Formula; Space group; System; Theory; Remark; Result; experiment
Sr3V2H2O5; Immm; -; DFT-r2SCAN; -; "rms vibrational amplitude of strontium along a single axis at T = 0 K 0.039 Å; rms vibrational amplitude of vanadium along a single axis at T = 0 K 0.037 Å; rms vibrational amplitude of oxygen along a single axis at T = 0 K 0.057 Å; rms vibrational amplitude of hydrogen along a single axis at T = 0 K 0.135 Å"; -
FeP3O9; Cc; -; r²SCAN+U; without LO-TO splitting; highest-frequency Γ mode without LO–TO splitting 1328 cm-1; -
Ba2ZnTe2F2; P-4m2; -; r²SCAN and r²SCAN+rVV10; -; "electronic contribution to the dielectric constant 5.23; ε_0 − ε_∞ 6.34; index of refraction (n) 2.29; Δn 0.289; R (below E_g) 0.153; electronic part of the polarisability (α_el) 25.7 Å³ per formula unit"; -
Ca(BH4)2; P42/m; -; DFT-r2SCAN; -; "highest lattice vibrational frequency 2489 cm-1; DOS-weighted average phonon frequency ω_av 1076 cm-1; T_D derived from the average phonon frequency 2064 K; width of the largest phonon bandgap 1040 cm-1; zero-point energy correction 200.1 meV/atom; specific heat at constant volume at 298 K 1.64 J/g·K"; -
β-PtO2; -; valence-band holes; HSE06+SOC; -; "Seebeck coefficient (1e+18 cm⁻³ doping, 600 K) 819 μV K⁻¹; Seebeck coefficient (1e+19 cm⁻³ doping, 600 K) 621 μV K⁻¹; Seebeck coefficient (1e+20 cm⁻³ doping, 600 K) 423 μV K⁻¹; Seebeck coefficient (1e+21 cm⁻³ doping, 600 K) 230 μV K⁻¹"; -
Sr3CaHf4O12; Pm; -; DFT-r2SCAN; signs depend on the cell's orientation; "piezo coefficient d31 -0.7 pC/N; piezo coefficient d32 1.2 pC/N; piezo coefficient d33 -0.7 pC/N; piezo coefficient d35 -1.6 pC/N"; -
LaAgSnTe3; P21/m; -; HSE06+SOC; -; "thermopower of the undoped material at 600 K assuming DOS-proportional scattering 739 μV K⁻¹; thermopower of the undoped material at 900 K assuming DOS-proportional scattering 508 μV K⁻¹"; -
ZnCoFe4O8; F-43m; -; r²SCAN+U; without LO-TO splitting; highest-frequency Γ mode without LO–TO splitting 663 cm-1; ZnCoFe4O8 (alloy, Fd-3m): highest zone-centre phonon = 683 cm⁻¹ (nanostructure, Raman)